Crystal  Symmetry  Case  Method  Remark  Result  expt.
TiSb2  I4/mcm  +1.5% biaxial strain in the (001) plane  rev-vdW-DF2  doubtful  density of states N(E) averaged over approximately E_F ± 0.2 eV 0.299 states/eV per atom  -
Pt2AgTi  P-6m2  -  vdW-DF2  -  density of states N(E) averaged over approximately E_F ± 0.2 eV 0.721 states/eV per atom; Fermi velocity averaged over the Fermi surface 4.789 10⁵ m/s  -
AlNiRuTi  P4mm  -  DFT-r2SCAN  -  density of states N(E) averaged over approximately E_F ± 0.2 eV 0.324 states/eV per atom; Fermi velocity averaged over the Fermi surface 4.184 10⁵ m/s; direction-averaged Drude plasma frequency 3.722 eV; in-plane Drude plasma frequency 4.381 eV; ħω_p,c 1.784 eV; (ρλ)_avg over directions 17.25 10⁻¹⁶ Ω m²  -
AlB2-type YB2  P6/mmm  -  DFT-PBEsol  -  density of states N(E) averaged over approximately E_F ± 0.2 eV 0.331 states/eV per atom; Fermi velocity averaged over the Fermi surface 5.999 10⁵ m/s; modulus of rigidity (Hill average) 161.2 GPa; polycrystalline Young's modulus (Hill) 369.0 GPa; C11 382.6 GPa; C12 47.74 GPa  -
Al2Zr4CN  P-3m1  -  DFT-r2SCAN  -  density of states N(E) averaged over approximately E_F ± 0.2 eV 0.381 states/eV per atom; modulus of rigidity (Hill average) 98.45 GPa; polycrystalline Young's modulus (Hill) 238.8 GPa; C11 265.3 GPa; C12 62.06 GPa; C13 88.10 GPa  -
MgSb2  I4/mcm  -  DFT-PBEsol  -  density of states N(E) averaged over approximately E_F ± 0.2 eV 0.446 states/eV per atom; direction-averaged Drude plasma frequency 5.940 eV; in-plane Drude plasma frequency 5.211 eV; ħω_p,c 7.178 eV; (ρλ)_avg over directions 13.17 10⁻¹⁶ Ω m²; in-plane ρ_0 × λ (⊥ c) 16.59 10⁻¹⁶ Ω m²  -
niobium(IV) carbide  P63/mmc  in the NbN lattice  DFT (LDA)  -  density of states N(E) averaged over approximately E_F ± 0.2 eV 0.551 states/eV per atom  -
NbWC2  Imm2  -  DFT-PBEsol  -  density of states N(E) averaged over approximately E_F ± 0.2 eV 0.564 states/eV per atom; Fermi velocity averaged over the Fermi surface 3.410 10⁵ m/s; direction-averaged Drude plasma frequency 4.579 eV; (ρλ)_avg over directions 9.668 10⁻¹⁶ Ω m²  -
face-centered cubic platinum  -  (001) plane strained biaxially by -1.2%  DFT-PBEsol  -  density of states N(E) averaged over approximately E_F ± 0.2 eV 1.740 states/eV per atom; Fermi velocity averaged over the Fermi surface 4.393 10⁵ m/s; direction-averaged Drude plasma frequency 8.999 eV; in-plane Drude plasma frequency 9.022 eV; ħω_p,c 8.955 eV; (ρλ)_avg over directions 3.449 10⁻¹⁶ Ω m²  unstrained Pt (Fm-3m): plasma energy = 6.6 eV (300 K, infrared Drude fit), plasma energy = 5.15 eV (Drude fit by eye to infrared optical constants), plasma energy = 5.1 eV
SnInAg2  P4/mmm  -  DFT (LDA)  -  density of states N(E) averaged over approximately E_F ± 0.2 eV 0.324 states/eV per atom; Fermi velocity averaged over the Fermi surface 11.60 10⁵ m/s  -
GaPdLi2  F-43m  -  optB88-vdW  -  density of states N(E) averaged over approximately E_F ± 0.2 eV 0.369 states/eV per atom; Fermi velocity averaged over the Fermi surface 8.431 10⁵ m/s  -
hcp metallic lithium  P63/mmc  -  DFT-PBEsol  -  density of states N(E) averaged over approximately E_F ± 0.2 eV 0.489 states/eV per atom; Fermi velocity averaged over the Fermi surface 7.631 10⁵ m/s; direction-averaged Drude plasma frequency 6.498 eV; in-plane Drude plasma frequency 6.406 eV; ħω_p,c 6.680 eV; (ρλ)_avg over directions 9.679 10⁻¹⁶ Ω m²  Li (Im-3m): plasma energy = 6.4 eV (by fitting optical data), plasma energy = 6.4 eV (Drude fit to optical data)
In2BAsSb2  I-4m2  -  DFT (LDA)  -  density of states N(E) averaged over approximately E_F ± 0.2 eV 0.088 states/eV per atom  -
AlCu  P63/mmc  in the AgAl lattice  PW91  -  density of states N(E) averaged over approximately E_F ± 0.2 eV 0.384 states/eV per atom; Fermi velocity averaged over the Fermi surface 8.021 10⁵ m/s  -
MoSi2-type PdTi2  I4/mmm  (001) plane strained biaxially by +0.75%  LDA (VWN)  -  density of states N(E) averaged over approximately E_F ± 0.2 eV 0.626 states/eV per atom; Fermi velocity averaged over the Fermi surface 4.186 10⁵ m/s  -
L12 Pt3In  Pm-3m  -1.5% biaxial strain in the (001) plane  DFT-PBEsol  -  density of states N(E) averaged over approximately E_F ± 0.2 eV 0.725 states/eV per atom; Fermi velocity averaged over the Fermi surface 3.971 10⁵ m/s; direction-averaged Drude plasma frequency 4.924 eV; in-plane Drude plasma frequency 5.020 eV; ħω_p,c 4.726 eV; (ρλ)_avg over directions 9.407 10⁻¹⁶ Ω m²  -